Calculated properties

| Crystal | Space group | System | experiment | Functional | Remark | Result |
|---|---|---|---|---|---|---|
| hexagonal CoNiAg₂ | P-6m2 | - | - | r2SCAN+rVV10 | - | ΔHf 0.38 eV per atom |
| trigonal selenium | - | - | volume = 27.10 Å³/atom (diffraction) | PBEsol | - | volume per atom 24.1 A^3/atom |
| tetragonal Rb₃OsS₄ | I4/mmm | - | - | MACE-MPA-0 (machine-learned potential) | doubtful: it relaxed to a cell whose proportions differ from the given one's by over 8% | volume per atom 32.7 A^3/atom |
| post-perovskite MgGeO3 | Cmcm | - | MgGeO3 (phase not stated): formation enthalpy = -1208.3 kJ/mol (298 K) | TM | - | ΔHf -2.18 eV per atom |
| tetragonal Sc₄Li₃Zn | P4/mmm | - | - | MACE-MPA-0 (machine-learned potential) | - | lowest zone-centre optic mode frequency (negative when imaginary) 68.30 cm-1 |
| triclinic Cd₄ZnHgS₆ | P1 | - | - | SevenNet-0+D3(BJ) (machine-learned potential) | - | ΔHf -0.62 eV per atom |
| orthorhombic Cu₃Co₅ | Pmm2 | - | - | r2SCAN | - | computed energy band gap 0.00 eV |
| monoclinic GaB₃NPAs₂ | Cm | - | - | LAK | - | computed direct band gap 0.955 eV |
| orthorhombic Zr₂HgAl | Cmmm | - | - | r2SCAN | - | ΔHf -0.36 eV per atom |
| Sr3Fe2O4Cl2 | I4/mmm | - | - | HSE06 | - | ΔHf -2.25 eV per atom |
| cubic MnHg₃Se₄ | P-43m | (111) biaxial strain, ε = -0.5% | - | PBEsol | - | magnetic moment 0.62 μB/atom |
| tetragonal La₂Au₃Al₄Ge | P-4m2 | - | - | PET-OMat-S (machine-learned potential) | - | C11 141.8 GPa; C12 50.36 GPa; C13 70.40 GPa; C33 139.0 GPa; C44 -21.38 GPa |
| tetragonal MgMnSn | P4/nmm | FM state | - | r2SCAN | - | DOS within ~0.4 eV of EF 0.473 states/eV per atom; spin polarization near EF -20.53 %; maximum atom-resolved spin moment 3.499 Bohr magnetons |
| tetragonal Pd₄Ge | P4/nbm | - | - | PET-OMAD-S (machine-learned potential) | - | compression modulus 169 GPa |
| wurtzite zinc oxide | P6₃mc | (10-10) biaxial strain, ε = -2.4% | unstrained ZnO (P63mc): volume = 11.80 Å³/atom (diffraction) | r2SCAN | - | volume per atom 11.6 A^3/atom |
| LiTaTe2 | P63/mmc | - | - | PBEsol | - | hole effective mass mh* harmonically averaged over directions 0.904 m₀; shear modulus (VRH average) 37.25 GPa; VRH Young's modulus 91.98 GPa; C11 120.0 GPa; C12 29.40 GPa |
| tetragonal CoPd₄Ni₂Cu | P4mm | (001) biaxial strain, ε = +1% | - | PBEsol | - | DOS within ~0.2 eV of EF 1.229 states/eV per atom; spin polarization near EF -68.33 %; maximum atom-resolved spin moment 2.002 Bohr magnetons; strain energy 1.420 meV per atom; mean in-plane normal stress in the tension-positive convention 1.687 GPa |
| tetragonal ordered Mg₀.₅Cd₀.₅TlF₃ | P4/mmm | pressurized to 12 GPa | - | M06-HF | - | computed energy band gap 11.11 eV |
| cubic NiHgC₆N₆ | Fm-3m | - | - | PBEsol | - | ΔHf 0.64 eV per atom |
| tetragonal WIn₈ | I4/mmm | - | - | rev-vdW-DF2 | doubtful: it includes the strain energy of another functional's geometry | ΔHf 0.35 eV per atom |
| orthorhombic In₅GaSb₆ | C222 | (010) biaxial strain, ε = +2% | - | rMS-RPBEl | - | volume per atom 35.4 A^3/atom |
| trigonal Nb₃TiC₂Ge₂ | P3m1 | - | - | r2SCAN | - | compression modulus 192 GPa |
| SnGeS₃ | - | two-dimensional (2D) nanosheet, under an in-plane biaxial strain of +1% | - | PBEsol | - | conduction band minimum below the vacuum level 3.83 eV |
| monoclinic FrAg₂CuTe₂ | C2/m | - | - | GAM | doubtful: it relaxed to a cell whose proportions differ from the given one's by over 8% | hole effective mass mh* harmonically averaged over directions 0.716 m₀; shear modulus (VRH average) 6.17 GPa; VRH Young's modulus 15.79 GPa; ν (Hill average) 0.280; polycrystalline longitudinal sound velocity 2.011 km s⁻¹ |
| tetragonal La₄Ni₈AgAuSb₆ | I-42m | - | - | PBEsol+DMFT | - | largest persistent d-electron local moment in the paramagnet 0.067 Bohr magnetons; instantaneous d-shell moment (maximum over sites) 0.964 Bohr magnetons; quasi-particle mass in units of the bare band mass 1.243 |
| CsLiZrF6 | P312 | -1.5% biaxial strain in the (0001) plane | - | r2SCAN | - | hole effective mass mh* harmonically averaged over directions 2.256 m₀; strain energy 1.853 meV per atom; mean in-plane normal stress in the tension-positive convention -0.789 GPa |
| MnWB | P4/mbm | - | - | PBEsol | - | volume per atom 10.5 A^3/atom |
| ScP | P63/mmc | - | - | TM | - | DOS within ~0.2 eV of EF 0.157 states/eV per atom; Fermi velocity averaged over the Fermi surface 4.964 10⁵ m/s |
| monoclinic Au₃Ni₄In₂ | C2/m | (001) biaxial strain, ε = -2% | - | PBEsol | - | volume per atom 14.3 A^3/atom |
| trigonal CaFeTeO₆ | P312 | spiral order, spins rotating in 120° steps | - | PBEsol | - | mean NN distance 1.939 Å |
| trigonal indium selenide bromide | P3m1 | - | - | OFR2 | doubtful: it includes the strain energy of another functional's geometry | ΔHf -0.84 eV per atom |
| Mn4Co8SnPb3 | Pm-3m | - | - | SCAN+rVV10 | - | computed energy band gap 0.00 eV |